Calculated properties

| formula | space group | system | method | remark | result | measured |
|---|---|---|---|---|---|---|
| smithsonite (ZnCO3) | R-3c | +1% biaxial strain in the (0001) plane | GLLB-SC | - | orientationally averaged effective hole mass (harmonic average) 1.867 m₀ | - |
| NbW3O8 | Cm | - | MACE-MPA-0 (machine-learned potential) | without LO-TO splitting | highest-frequency Γ mode without LO–TO splitting 722 1/cm | - |
| Nb3CN2 | Pmmn | -2% equibiaxial strain in (001) | LDA | - | density of states within about 0.4 eV of the Fermi energy 0.453 states/eV per atom | - |
| PbSi2Ge3 | Cm | - | PBE | - | lowest q = 0 optical phonon frequency ν_opt (minus sign if imaginary) 47.02 1/cm | - |
| CaAl2ZrO6 | P4/mmm | - | PBEsol | - | theoretical density 4.805 g/cm^3; nearest-neighbor distance averaged over all atoms 1.967 Å; unit cell dimension a 3.640 Å; cell length c 7.338 Å; average of the 12 shortest interatomic distances from the Ca site 2.683 Å | - |
| YVAs2 | P4/mmm | -3% equibiaxial strain in (001) | MACE-MPA-0 (machine-learned potential) | - | strain-induced change in total energy 26.11 meV atom⁻¹; mean in-plane stress σ_∥ (positive = tensile) -7.238 GPa | - |
| anatase (TiO2) | - | +3% [110]/[001] shear strain | PBEsol | - | calculated E_g 2.1 eV | unstrained TiO2 (anatase, I41/amd): band gap 3.21 eV (powder, UV-vis diffuse reflectance) |
| face-centered cubic Pt | - | - | WC | - | density of states within about 0.2 eV of the Fermi energy 1.818 states/eV per atom; ⟨v_F⟩ 4.241 10⁵ m/s | - |
| CaTiCl5 | C2/c | - | PBEsol | - | maximum atom-resolved spin moment 0.760 Bohr magnetons | - |
| zinc-blende SnC | F-43m | +1.6% uniaxial strain along [110] | PBEsol | - | strain-induced change in total energy 2.669 meV atom⁻¹; applied uniaxial stress (σ > 0 for tension) 3.522 GPa | - |
| Hf3Ti2NbN6 | Amm2 | - | optB88-vdW | - | density of states within about 0.4 eV of the Fermi energy 0.384 states/eV per atom | - |
| InTe | - | two-dimensional crystal | PBE | - | conduction-band effective mass 0.34 m₀ | - |
| Hf2CN | C2 | +0.75% equibiaxial strain in (001) | PBE | - | density of states within about 0.4 eV of the Fermi energy 0.234 states/eV per atom; strain-induced change in total energy 2.150 meV atom⁻¹; mean in-plane stress σ_∥ (positive = tensile) 3.980 GPa | - |
| ordered CdS0.5Se0.5 | P3m1 | +0.75% equibiaxial strain in (11-20) | PBE+D3(BJ) | - | orientationally averaged effective hole mass (harmonic average) 0.322 m₀ | - |
| β-Ag2Te | - | -0.75% equibiaxial strain in (001) | SevenNet-l3i5 (machine-learned potential) | - | strain-induced change in total energy 0.524 meV atom⁻¹; mean in-plane stress σ_∥ (positive = tensile) -0.475 GPa | - |
| Pt3PdGeSi3 | Pm | -1.5% equibiaxial strain in (100) | r2SCAN | - | largest Si–ligand distance in the first coordination shell 2.913 Å; strain along the (100) plane normal 1.624 % | - |